Bi2Sb2Te3Se3 in Pm
functional: PBE+D3(BJ)
calculated VBM–CBM gap: 0.00 eV

(0001) Pt2Si3 surface in P63/mmc, film thickness 6.0 Å
functional: MACE-MPA-0 (machine-learned potential)
E_surf: 1.38 J m⁻²

(010) β-Ga2Se3 surface in Cc, film thickness 18.0 Å
functional: PBE
EA: 4.23 eV

TiTaAl2 in P2/m, Ge substituting for Al (next to 6 Al, 2 Ta and 4 Ti), 1 in 18
functional: PBE
DOS within ~0.4 eV of EF: 0.865 states/eV per atom

InGaSSe in R3m
functional: SevenNet-0+D3(BJ) (machine-learned potential)
remark: without LO-TO splitting
highest optical phonon frequency at Γ: 291 1/cm

Y2CdS4 in I41/amd, Bi substituting for Cd, 1 in 4
functional: r2SCAN
unit cell dimension a: 8.019 Å
lattice parameter c: 11.29 Å
avg. dopant–NN distance (4 neighbors): 2.697 Å
change in cell volume per atom: 1.987 %

(0001) corundum-type Ga2O3 surface, film thickness 6.7 Å
functional: r2SCAN+rVV10
ionisation energy: 7.28 eV

(101) CoNiSi4 surface in P4/mmm, film thickness 6.2 Å
functional: PBE
remark: doubtful
DOS within ~0.2 eV of EF: 0.225 states/eV per atom

KGaF4 in I-4m2
functional: HSE06
remark: doubtful: the result may owe much to the strain of another method's geometry
calculated direct band gap: 7.309 eV

Ta5NbW6 in Cm
functional: PET-OMat-S (machine-learned potential)
bulk modulus B0: 233 GPa

CoAl7 in C2/m, (010) surface, 7.1 Å film
functional: PET-OMat-S (machine-learned potential)
E_surf: 1.09 J m⁻²

(11-20) AlB2P2Sb surface in P3m1, film thickness 7.2 Å
functional: PBE
EA: 4.55 eV

Re2N in P63/mmc, (10-10) surface, 9.8 Å film
functional: PBE
remark: doubtful: it includes the strain energy of another functional's geometry
E_surf: 2.80 J m⁻²

β-MgCl2 in P-3m1, neutral Cl vacancy, under +1% of biaxial strain in the (0001) plane, 27-atom cell, Mg-rich
functional: MACE-MPA-0+D3(BJ) (machine-learned potential)
formation enthalpy: 0.42 eV

Sr3MgSe4 in Pm-3m
functional: rev-vdW-DF2
formation energy per atom: -1.83 eV per atom

ScSnSbTe4 in R3m
functional: rev-vdW-DF2
unit cell dimension a: 4.279 Å
lattice parameter c: 41.62 Å
density ρ: 6.008 g/cm³
⟨dNN⟩: 2.991 Å
average interlayer distance d: 13.87 Å

Cu3AgI4 in P-43m
functional: GFN1-xTB (tight binding)
formation energy referenced to the F-43m phases of CuI and AgI: -3.990 meV/atom

A-type Sc2O3, nitrogen replacing oxygen (N_O) (6-fold site), 16.7% N doping
functional: WC
calculated largest spacing between adjacent energy levels near the Fermi level: 2.712 eV
calculated gap between the highest occupied and lowest unoccupied levels: 0.000 eV
lab value: undoped Sc2O3 (Ia-3): optical gap = 5.65 eV (polycrystal, Tauc analysis of the UV absorption edge)

Fe2PAsSe6 in Cm
functional: rev-vdW-DF2
remark: doubtful
lattice parameter c: 6.473 Å

1T-HfSe2 in P-3m1, sheet, 1 layer
functional: PBE0@PBE
ionisation energy: 6.29 eV

Sc3AlN4 in Pm-3m
functional: PBE
unit cell dimension a: 4.430 Å

NiZnSn2 in P-3m1
functional: PBEsol
mean atomic volume: 18.7 A^3/atom

ScAlN2 in P4/mmm, (110) surface, 12.9 Å film
functional: LDA
calculated direct band gap: 1.134 eV

Ta2NbN3 in P-62c
functional: TPSS
DOS within ~0.4 eV of EF: 0.112 states/eV per atom

(11-20) InGa2Sb2Bi surface in P3m1, film thickness 4.5 Å
functional: PBE
remark: doubtful: it includes the strain energy of another functional's geometry
E_surf: 0.31 J m⁻²

Ce2NAs, (11-20) film, about 8 Å thick (on the ordered crystal's own axes), with La for the outermost Ce
functional: PBEsol
highest spin moment of any atom: 0.497 μB

rutile (TiO2), neutral vacancy on the titanium sublattice (V_Ti), simulation box of 24 atoms
functional: PBE
mean outward relaxation of the nearest neighbours around the defect: 0.212 Å
maximum host-atom displacement: 0.542 Å

Mg3FeSi2O8 in Pmc21
functional: LAK
magnetization M: 0.29 μ_B/atom

CdMgZn2Se4 in P-42m
functional: WC
directional harmonic mean hole mass ⟨1/mh*⟩⁻¹: 0.278 mₑ
shear modulus (VRH average): 19.69 GPa
E_Hill: 52.77 GPa
frequency of the highest optical mode at Γ in the computed cell: 312.6 1/cm
Hill-averaged Poisson ratio: 0.340
polycrystalline longitudinal sound velocity: 4.121 km/s

thortveitite-type In2Si2O7, neutral vacancy on the oxygen sublattice (V_O) (site 2 of 3), 33-atom cell, μi = μi(pure element)
functional: PBE
remark: doubtful
formation enthalpy: 5.14 eV

CdZn3O4 in P3m1, aluminum replacing zinc (Al_Zn) (site 2 of 3), 16.7% Al doping
functional: RPBE
calculated gap between the highest occupied and lowest unoccupied levels: 0.000 eV

lonsdaleite (C)
functional: WC
mean atomic volume: 5.8 A^3/atom
lab value: volume = 5.66 Å³/atom (diffraction)